Simulation summary

CuLaZr (space group Cmcm, No. 63), (001) facet, 7.4 Å film
functional: r²SCAN+D3(BJ)
density of states within about 0.2 eV of the Fermi level: 1.331 states/eV per atom

HfS12Sn2Ti2Zr (space group P1, No. 1)
functional: HSE06+D3(BJ)
remark: doubtful: it includes the strain energy of another functional's geometry
energy of mixing from HfTiSnS6 and ZrTiSnS6 in the Cm structure: 0.100 meV/atom

Al8MoW2 (space group C2/m, No. 12), substitutional cadmium impurity at the aluminum site (next to 7 Al and 5 W), 1 in 24
functional: HSE06
substitution energy: 2.2 eV

TaW3 (space group Immm), (100) surface, 9.5 Å film
functional: HSE06
density of states within about 0.2 eV of the Fermi level: 0.526 states/eV per atom

ClS3Se8Zr6, 2D sheet, close pair
functional: HSE06
remark: doubtful: it includes the strain energy of another functional's geometry
interaction energy of the pair (negative for attraction): 0.089 eV

SnBiSbTe4 (space group P2/m), sheet, 2 layers
functional: r²SCAN+rVV10
cleavage energy: 0.3 J/m2

fluorite O2Pa
functional: r2SCAN
energy of formation: -3.8 eV/atom

O10Pb4STe (space group Cm, No. 8)
functional: AK13
mean electron mass: 0.73 m_e

Cl3Cu4I (space group P-43m, No. 215)
functional: r2SCAN
hole mass (harmonic mean over directions): 0.850 m_e
highest zone-centre vibration of the computed cell: 222.1 cm⁻¹
energy of mixing from CuI and CuCl in the F-43m structure: 16.35 meV/atom

AgAs2Rb5 (space group R-3m, No. 166)
functional: PET-OMat-S (machine-learned potential)
shear modulus (Hill average): 6.11 GPa
Young's modulus (Hill average): 16.04 GPa
elastic constant C11: 25.21 GPa
elastic constant C12: 13.23 GPa
elastic constant C13: 4.51 GPa
elastic constant C33: 32.64 GPa

AgCu3LiZn4 (space group Imm2, No. 44)
functional: r²SCAN+SOC
density of states within about 0.4 eV of the Fermi level: 0.256 states/eV per atom
energy of mixing from LiAg4Zn4 and LiCu4Zn4 in the I4/mmm structure: 19.84 meV/atom

Hf3V (space group Fm-3m, No. 225)
functional: r2SCAN
remark: doubtful: the run may have ended in a false, metastable or unconverged electronic or spin state
volume: 20 Å³/atom

SSe3Sr4 (space group P2/c, No. 13)
functional: HSE06
energy of formation: -2.3 eV/atom

YCo3Ir2 (space group P6/mmm)
functional: MACE-MPA-0 (machine-learned potential)
elastic constant C44: 67.58 GPa
highest zone-centre vibration of the computed cell: 237.8 cm⁻¹
Poisson's ratio (Hill average): 0.307
longitudinal speed of sound in a polycrystal: 4.689 km/s
transverse speed of sound in a polycrystal: 2.472 km/s
elastic Debye temperature: 330.3 K

MgNi6Ti5 (space group C2/m, No. 12), neutral titanium vacancy defect (site 1 of 3), 24-atom cell, from the pure elements
functional: HSE06
remark: doubtful: it includes the strain energy of another functional's geometry
defect formation energy: 0.8 eV

BaGa3Pt (space group I4mm, No. 107), neutral gallium-on-platinum antisite defect, 25-atom cell
functional: optB88-vdW
density of states within about 0.4 eV of the Fermi level: 0.474 states/eV per atom

Sr3BSbO3 (space group P63/mmc), Ge substituting for Sb, 1 in 6
functional: r2SCAN
net spin moment of the cell: 1 μB

CoPtNi2Al4 (space group I4/mmm), In substituting for Al, 1 in 16
functional: PBEsol
density of states within about 0.4 eV of the Fermi level: 0.504 states/eV per atom
spin polarisation near the Fermi level: -12.25 %
net spin moment of the cell: 3.293 μB
largest spin moment on one atom: 0.725 μB

Fe2Pd8Al (space group C2/m)
functional: PBEsol
longitudinal speed of sound in a polycrystal: 5.092 km/s
transverse speed of sound in a polycrystal: 2.445 km/s
elastic Debye temperature: 339.1 K

Al2RuTi (space group F-43m, No. 216)
functional: ωB97X
calculated band gap: 4.7 eV

Co2CrFe (space group C2/m, No. 12)
functional: MEAM (force field)
bulk modulus: 204 GPa

delafossite AgAlO2 (space group R-3m), Ni substituting for Al, 25% Ni
functional: LDA+U
calculated widest gap near the Fermi level: 0.836 eV
calculated gap between filled and empty levels: 0.000 eV
experimental value: undoped AgAlO2 (3-layer polytype, R-3m): band gap 3.2 eV (powder, diffuse reflectance)

YPdZnGe2 (space group I-4m2), Li substituting for Pd, 1 in 5
functional: HSE03
density of states within about 0.4 eV of the Fermi level: 0.194 states/eV per atom

SnTi2 (space group P63/mmc, No. 194), substitutional tantalum impurity at the titanium site (11-fold site), 1 in 24
functional: r2SCAN
density of states within about 0.4 eV of the Fermi level: 0.841 states/eV per atom

As2Ta (space group I4/mmm, No. 139), (101) facet, 9.5 Å film
functional: LDA
remark: doubtful
density of states within about 0.2 eV of the Fermi level: 0.465 states/eV per atom

Ca3Zn11 (space group Immm, No. 71)
functional: vdW-DF-cx
density of states within about 0.4 eV of the Fermi level: 0.378 states/eV per atom

Ag8Li3 (space group C2/m, No. 12)
functional: PET-OMAD-S (machine-learned potential)
shear modulus (Hill average): 30.94 GPa
Young's modulus (Hill average): 81.87 GPa
highest zone-centre vibration of the computed cell: 336.2 cm⁻¹
Poisson's ratio (Hill average): 0.323
longitudinal speed of sound in a polycrystal: 3.765 km/s
transverse speed of sound in a polycrystal: 1.925 km/s

Bi2In2Sn (space group C2/m, No. 12), substitutional thallium impurity at the indium site (2-fold site), 1 in 12
functional: optB88-vdW
remark: doubtful
density of states within about 0.4 eV of the Fermi level: 0.459 states/eV per atom

AlAs7Ga6 (space group R3, No. 146), neutral arsenic vacancy defect (site 3 of 3), 42-atom cell
functional: WC
calculated gap between filled and empty levels: 0.000 eV

Mg2Zn3S4Se (space group I-4m2), (100) surface, 7.8 Å film
functional: optPBE-vdW
ionization energy: 6.2 eV

TiS3 (space group P21/m)
functional: DD-PBE0
calculated widest gap near the Fermi level: 0.827 eV
calculated gap between filled and empty levels: 0.827 eV
experimental value: band gap 1.3 eV

MgZr6Sn (space group P-6m2), Pb substituting for Sn, 1 in 6
functional: r2SCAN
density of states within about 0.4 eV of the Fermi level: 0.854 states/eV per atom